First-principles data

Within HSE06@PBE, monoclinic In₃P₂As (Cm) (biaxially strained by -1% in the (001) plane) is found to have a calculated band gap of 0.96 eV.
Within DFT-LDA, Zr2MnCoSe2 (R3m) (-3% biaxial strain in the (0001) plane, other dimensions held) is found to have a calculated band gap of 0.00 eV.
hexagonal MoSeTe (P6₃mc) was studied in GW (G0W0@PBE), where its calculated band gap equals 0.90 eV.
Hf2SnSe6 (P-3m1) was studied in HSE06 hybrid DFT, where its calculated band gap equals 0.96 eV.
Within revPBE, a 2D form of CdBrI (biaxial in-plane strain ε = -0.8%) is found to have a calculated band gap of 2.71 eV.
Within HSE06+D3(BJ), rhombohedral InAlPAs (R3m) (shear strain of +4.5% between the [11̄00] and [0001] directions) is found to have a calculated band gap of 1.36 eV.
WSSe (P-6m2) (P-6m2 order with 0% unlike pairs) was studied in GFN1-xTB (tight binding), where its calculated band gap equals 1.26 eV. Experimentally, WSSe (P3m1) has an optical gap of 1.89 eV (film, 1 layer, 4 K, reflectance contrast and photoluminescence).
monoclinic RuNiSi₂ (P2₁) was studied in optB88-vdW, where its calculated band gap equals 0.00 eV.
Within GW (G0W0@PBE), tetragonal Sc₂InN₃ (I4/mmm) (uniaxial strain ∥ [001]: -1.5%) is found to have a calculated band gap of 1.47 eV.
orthorhombic Cd₄HgS₅ (Imm2) (biaxially strained by +2% in the (001) plane) was studied in HSE06+D3(BJ), where its calculated band gap equals 1.66 eV.
Within DFT (PBE), SiGe (P63/mmc) (at 4.5 GPa) is found to have a calculated band gap of 0.00 eV. As measured, Si0.5Ge0.5 (alloy, amorphous) has an optical gap of 1.45 eV (film, hydrogenated a-Si,Ge:H, about 50 at.% Ge, glow discharge, Tauc plot).
Within r2SCAN meta-GGA, orthorhombic SnWO₅ (Amm2) is found to have a calculated band gap of 0.29 eV.
Within DFT-LDA, tetragonal ZnCd₃O₄ (I4mm) is found to have a calculated band gap of 0.00 eV. Measurements on ZnCd3O4 (alloy, Fm-3m) find an optical gap of 2.8 eV.
rhombohedral La₂GaInO₆ (R3̄) was studied in WC, where its calculated band gap equals 3.01 eV.
Within DFT (PBE), rhombohedral Pd₅BiSn (R3m) is found to have a calculated band gap of 0.00 eV.
monoclinic MgSnGe₂O₇ (C2) was studied in HSE06@PBE, where its calculated band gap equals 4.54 eV.